Within GW (G0W0 from PBE), hexagonal MoSSe in P6₃mc is found to have a calculated band gap of 0.96 eV. Experiment gives MoSSe (P3m1) a band gap of 1.96 eV (film, 1 layer, 13 K, scanning tunnelling spectroscopy). monoclinic Al₅Co₂MnPtNi in Pm was studied in SevenNet-l3i5 (machine-learned potential), where its cell volume per atom equals 12.6 Å³ per atom. Within r2SCAN, trigonal HfMoCP in P3m1 is found to have a D(E) averaged from about 0.2 eV below to about 0.2 eV above EF of 0.420 states/eV per atom and a ⟨vF⟩ of 3.361 10⁵ m/s. orthorhombic WVO₄ in Cmmm was studied in PBEsol (remark: doubtful: it includes the strain energy of another functional's geometry), where its enthalpy of formation equals -2.21 eV/atom.